{"formula": "ordered Na0.75Li0.25H", "sg": "#221", "xc": "PBE", "mean clamped-ion dielectric constant": 3.281, "n∞ (orientational average)": 1.811, "optical anisotropy Δn (ne − no)": 0.000}
{"formula": "ZnCS3", "sg": "#167", "xc": "PBEsol", "hole effective mass mh* harmonically averaged over directions [mₑ]": 0.740, "Voigt–Reuss–Hill shear modulus [GPa]": 27.21, "modulus of elasticity (Hill average) [GPa]": 71.77, "stiffness matrix element C11 [GPa]": 134.1, "stiffness matrix element C12 [GPa]": 56.75}
{"formula": "ordered Ga0.25Al0.75Sb", "sg": "#121", "xc": "PBEsol", "lowest zone-centre optic mode frequency (negative when imaginary) [1/cm]": 57.87, "κl,avg (300 K) [W/(m·K)]": 31.49, "basal-plane (⊥ c) lattice thermal conductivity at T = 300 K [W/(m·K)]": 32.02, "c-axis phonon thermal conductivity κph at T = 300 K [W/(m·K)]": 30.42, "κl,avg (300 K, no isotope scattering) [W/(m·K)]": 32.11}
{"formula": "half-Heusler ScNiSb", "xc": "SCAN", "theoretical minimum direct band gap [eV]": 1.430}
{"formula": "NiCu3", "sg": "Pmmm", "xc": "PBEsol", "total EPC strength λ": 0.091, "electron mean free path at 300 K [nm]": 31.39}
{"formula": "Heusler ZrPd2Al", "sg": "#225", "xc": "PBEsol", "DOS within ~0.2 eV of EF [states/eV per atom]": 0.684, "mean carrier speed at the Fermi energy [10⁵ m/s]": 3.961}
{"formula": "VSe", "sg": "#194", "case": "on the lattice of NiSe", "xc": "r2SCAN", "magnetic moment per atom [Bohr magnetons per atom]": 1.11}
{"formula": "sphalerite (ZnS)", "observed": "bulk modulus = 76 GPa (zincblende)", "xc": "PBEsol", "bulk elastic modulus [GPa]": 79}
{"formula": "CsCl-type RuTi", "observed": "volume = 14.47 Å³/atom (diffraction)", "xc": "PW91", "volume per atom [Å³/atom]": 14.6}
{"formula": "zinc-blende AlP", "sg": "F-43m", "case": "+1.2% shear strain between [110] and [001]", "xc": "PBEsol", "⟨dNN⟩ [angstrom]": 2.363, "shortest P nearest-neighbour distance [angstrom]": 2.363, "distance from P to its farthest first-shell neighbor [angstrom]": 2.373}
{"formula": "ZrNCl", "sg": "R-3m", "case": "at 1.5 GPa", "observed": "ZrNCl (R-3m) at ambient pressure: volume = 17.29 Å³/atom (diffraction)", "xc": "PET-OMat-S+D3(BJ) (machine-learned potential)", "volume per atom [Å³/atom]": 16.6}
{"formula": "β-cristobalite SiO2", "sg": "#122", "case": "-2% uniaxial strain along [001]", "observed": "unstrained SiO2 (phase not stated): band gap = 9.0 eV (300 K)", "xc": "GW (G0W0 from PBE)", "theoretical electronic band gap [eV]": 8.97}
{"formula": "NbW3", "sg": "#123", "xc": "r2SCAN", "bulk elastic modulus [GPa]": 282}
{"formula": "ScAgSe2", "sg": "#164", "case": "-0.75% biaxial strain in the (0001) plane", "xc": "B3LYP", "theoretical electronic band gap [eV]": 1.62}
{"formula": "Li2F", "sg": "#164", "xc": "r2SCAN", "ρ(300 K) [uOhm cm]": 7.7}
{"formula": "NaCl-type ScSb", "observed": "bulk modulus = 58 GPa", "xc": "PBEsol", "bulk elastic modulus [GPa]": 72}
{"formula": "TiRuAgCu", "sg": "#119", "xc": "PBEsol", "remark": "without LO-TO splitting", "highest-frequency Γ mode without LO–TO splitting [1/cm]": 244}
{"formula": "cubic BAs", "sg": "#216", "case": "+1.5% uniaxial strain along [111]", "observed": "unstrained BAs (F-43m): volume = 13.63 Å³/atom (diffraction)", "xc": "PBE+D3(BJ)", "volume per atom [Å³/atom]": 13.7}
{"formula": "2H-SnS2", "sg": "P-3m1", "case": "+0.8% biaxial strain in the (0001) plane", "xc": "MACE-MPA-0+D3(BJ) (machine-learned potential)", "volume per atom [Å³/atom]": 22.4}
{"formula": "LaScO3", "sg": "#187", "case": "at 3 GPa", "observed": "LaScO3 (Pnma) at ambient pressure: band gap = 6.0 eV (onset of optical conductivity)", "xc": "PBEsol", "theoretical electronic band gap [eV]": 1.46}
{"formula": "ZrTiNb2N4", "sg": "I-4m2", "xc": "r2SCAN", "DOS within ~0.2 eV of EF [states/eV per atom]": 0.452}
{"formula": "3C-SiC", "case": "-1.2% biaxial strain in the (001) plane", "observed": "unstrained SiC (3C, F-43m): band gap = 2.2 eV (298 K)", "xc": "HSE06@PBE", "theoretical electronic band gap [eV]": 2.14}
{"formula": "ordered Sn0.25Si0.75", "sg": "#42", "case": "+1% biaxial strain in the (001) plane", "xc": "r2SCAN", "distance from Si to its farthest first-shell neighbor [angstrom]": 2.633, "strain perpendicular to the (001) plane [%]": -0.746}
{"formula": "ordered Ge0.25Si0.75", "sg": "#156", "case": "+1.6% biaxial strain in the (0001) plane", "xc": "r2SCAN", "effective mass of electrons [mₑ]": 0.28}
{"formula": "Ca3NSb", "sg": "#221", "observed": "volume = 22.87 Å³/atom (diffraction)", "xc": "PET-OMAD-S (machine-learned potential)", "volume per atom [Å³/atom]": 22.1}
{"formula": "SrMg2Sb2", "sg": "#164", "case": "+1% biaxial strain in the (0001) plane", "xc": "PBEsol", "lowest zone-centre optic mode frequency (negative when imaginary) [1/cm]": 73.33, "κl,avg (300 K) [W/(m·K)]": 6.040, "basal-plane (⊥ c) lattice thermal conductivity at T = 300 K [W/(m·K)]": 6.182, "c-axis phonon thermal conductivity κph at T = 300 K [W/(m·K)]": 5.756, "κl,avg (300 K, no isotope scattering) [W/(m·K)]": 6.130}
{"formula": "L12 ScGa3", "xc": "PBEsol", "DOS within ~0.2 eV of EF [states/eV per atom]": 0.411, "ħω_p (directional average) [eV]": 7.018, "orientationally averaged ρλ figure of merit [10⁻¹⁶ Ω m²]": 8.806}
{"formula": "ordered Hf0.75Ti0.25B2", "sg": "#191", "xc": "PET-OMAD-S (machine-learned potential)", "volume per atom [Å³/atom]": 9.4}
{"formula": "ordered In0.25Al0.75Sb0.5As0.5", "sg": "#115", "xc": "PBE+D3(BJ)", "formation energy from the elements [eV per atom]": -0.17}
{"formula": "NbSiC", "sg": "P4/nmm", "xc": "PET-MAD-S 1.6 (machine-learned potential)", "remark": "without LO-TO splitting", "highest-frequency Γ mode without LO–TO splitting [1/cm]": 813}
{"formula": "W2CSi", "sg": "#25", "xc": "MACE-MPA-0 (machine-learned potential)", "volume per atom [Å³/atom]": 13.3}
{"formula": "Ga2AlAs3", "sg": "#156", "xc": "PBEsol", "Voigt–Reuss–Hill shear modulus [GPa]": 42.01, "modulus of elasticity (Hill average) [GPa]": 105.2, "νH": 0.252, "hardness (Vickers, empirical estimate) [GPa]": 6.344, "vL (polycrystal) [km s⁻¹]": 5.164}